formula, symmetry, case, functional, result, experiment
Cs2CuVO5, "P2_1/m, monoclinic", -, r2SCAN+U, computed smallest direct gap 0.71 eV; computed band gap with SOC 0.70 eV, -
LiVCl6, "R-3, rhombohedral", -, r2SCAN+rVV10, net spin moment 0.00 Bohr magnetons per atom, -
CuHgZnInTe4, "I-4, tetragonal", temperature: 300, "derived from AMSET without the carriers' screening of phonons (r2SCAN's bands fitted to HSE06's, with spin-orbit coupling), and from the phonons' Boltzmann equation (r2SCAN)", "figure of merit zT at 900 K and optimal hole doping, with κl scaled from its 300 K value 1.32", -
Cu2Ga2SeS3, C2, -, r2SCAN+rVV10, enthalpy of formation -0.67 eV atom⁻¹, -
WSe2, "P6_3mc, hexagonal", -, r2SCAN+rVV10, net spin moment 0.00 Bohr magnetons per atom, -
GeSi3C4, "Pmn2_1, orthorhombic", "temperature: 300, grain: 20", r2SCAN, "lattice thermal conductivity along the c axis at 300 K (BTE, r2SCAN) 207.91 W/(m·K)", -
Sr2Al2TiGeO6(BO3)2, "R-3, rhombohedral", -, r2SCAN, density 4.00 g/cc; E_hull (compound itself excluded from the hull) 34 meV per atom; crystal binding energy relative to isolated atoms 6.26 eV atom⁻¹, -
Sc3InO2, "Pmmn, orthorhombic", -, r2SCAN, average interband ε2 from 800 to 2500 nm 15.5; mean absorption cross section per unit volume of a small sphere in water at wavelengths from 700 to 1350 nm 5.0 μm² per μm³; mean absorption cross section per unit volume of a small sphere in water at wavelengths from 400 to 700 nm 17.5 μm² per μm³, -
ScHf2Ir2PtSnBiTe, "Imm2, orthorhombic", -, r2SCAN, computed smallest direct gap 0.20 eV, -
zinc-blende GaAs, F-43m, -, r2SCAN, static dielectric constant 13.6, "static permittivity 13.18 (zinc blende, 300 K)"
Sr2Ti3O8, "Cmm2, orthorhombic", -, r2SCAN, enthalpy of formation -3.39 eV atom⁻¹, -
Ga2Te5, I4/m, -, HSE06, computed smallest direct gap 1.56 eV; computed band gap with SOC 1.44 eV, "Ga2Te5 (I4/m): smallest direct gap 1.36 eV (film, optical absorption corrected for scattering)"
InAlF4, "Pnma, orthorhombic", -, HSE06, computed electronic band gap 2.97 eV, -
ErGa6, "P4/nbm, tetragonal", -, r2SCAN, enthalpy of formation -0.32 eV atom⁻¹, -
Ca4MnGe, "P4/nmm, tetragonal", "double counting: fixed, kelvin: 600, wavelength: 555", "r2SCAN+DMFT at 600 K with a fixed double counting, paramagnetic, from the conductivity under 0.5 eV", "ħω_p (DMFT, σ(ω) integrated from 0 to 0.5 eV) 3.89 eV", -
Cu6Al2Si, Immm, -, r2SCAN, atomic volume 12.1 Å^3/atom, -
ReTc2Si, "P4/mmm, tetragonal", -, r2SCAN, E_hull (compound itself excluded from the hull) 68 meV per atom; DOS at the Fermi level 0.63 per eV per atom, -
AgO, "P4_2/mmc, tetragonal", "double counting: following, kelvin: 600", r2SCAN+DMFT at 600 K, magnetic-ion share of the DMFT DOS at the gap edge where that share is smaller (0 if gapless or if a wide band sets the gap) 0.00 %, -
KNaAuSb, "Pmmn, orthorhombic", -, r2SCAN+rVV10 with independent particles and HSE06's gap, polarization anisotropy of the absorption onset 0.34 eV; independent-particle electronic dielectric constant 9.86; photovoltaic efficiency limit for an absorber thickness of 30 nm 14.0 %; linear absorption coefficient at a wavelength of 589 nm 23.15 per μm, -
(C2H6)(CH4)(HCl)2(PCl2F), "P-1, triclinic", -, r2SCAN+rVV10, atomic volume 13.6 Å^3/atom, -
MnSnN2, "Pna2_1, orthorhombic", -, HSE06, computed electronic band gap 1.43 eV, -
Rb2Ag5Au5, "Pmmm, orthorhombic", -, r2SCAN, G 26 GPa; modulus of elasticity in tension 69 GPa, -
NbSe4, P4/mcc, -, r2SCAN, current spin polarisation (positive for majority spin) 0.00 %; smallest unscreened plasma frequency for any polarisation direction 2.26 eV; maximum plasma frequency over all directions 3.80 eV; ρλ figure of merit 33.6 10⁻¹⁶ Ω m²; minimum ρλ over the transport axes 17.6 10⁻¹⁶ Ω m²; ρ0λ along the worst transport axis 61.5 10⁻¹⁶ Ω m², -
Sr5Ca4MgTe10, R-3m, -, r2SCAN, atomic volume 34.4 Å^3/atom, -
ScBC, "P6_3/mmc, hexagonal", (0001) surface, r2SCAN, work function φ 3.81 eV, -
Tm5Pb2Ge2, Cmce, (021) surface, r2SCAN, surface energy σ 1.17 J/m², -
MgNb3O8, P1, -, HSE06, computed electronic band gap 0.73 eV, -
K4CuIn5Se10, P-1, -, r2SCAN+rVV10, atomic volume 28.1 Å^3/atom, -
scheelite-type HfGeO4, -, -, a fit to the RPA's screening (on r2SCAN's bands), inverse screening length μ 1.52 Å⁻¹, -
K2Se2, "P-62m, hexagonal", -, r2SCAN+rVV10, G 10 GPa; modulus of elasticity in tension 25 GPa, -
Mg2NiCu3, "R-3m, rhombohedral", -, r2SCAN, enthalpy of formation -0.14 eV atom⁻¹, -
IrV2O6, "P4_2/mnm, tetragonal", (2 1 0) surface, r2SCAN, surface energy σ 1.12 J/m², -